Calculated properties

Within PBEsol, trigonal InGaAlSb3 [P3m1] (+2.25% [1-100] uniaxial strain) is found to have a cell length a of 4.493 angstrom, a c lattice constant of 10.82 angstrom, a ρ_calc of 5.139 g/cm³, an average distance from each atom to its closest neighbor of 2.685 angstrom, a shortest Sb–neighbor distance in the first coordination shell of 2.659 angstrom and a longest Sb–neighbour distance in the first coordination sphere of 2.812 angstrom.
In the lab, YAlO3 (P63/mmc) shows a volume of 12.34 Å³/atom (diffraction). Within PBEsol, rhombohedral YAlO3 (yttrium orthoaluminate) [R-3c] is found to have a volume per atom of 10.1 Å3/atom.